Simulation summary

InSbTe3 (space group R3m), +1.5% shear, axes [1-100] and [0001] by r2SCAN+D3(BJ) (remark: without LO-TO splitting) → ω_max(Γ) 170 1/cm
Mg2Hg2S3Se (space group R3m), -1% biaxial strain in the (11-20) plane by r2SCAN (remark: without LO-TO splitting) → ω_max(Γ) 366 1/cm
ZnO (space group F-43m), -1.2% strain applied along the [001] axis by LDA (remark: without LO-TO splitting) → ω_max(Γ) 412 1/cm; vs experimental value: unstrained ZnO (P63mc): highest zone-centre phonon = 551.7 cm⁻¹ (single crystal, 10 K, inelastic neutron scattering)
Nb6RhAu (space group Pm-3) by HSE06 (remark: without LO-TO splitting) → ω_max(Γ) 289 1/cm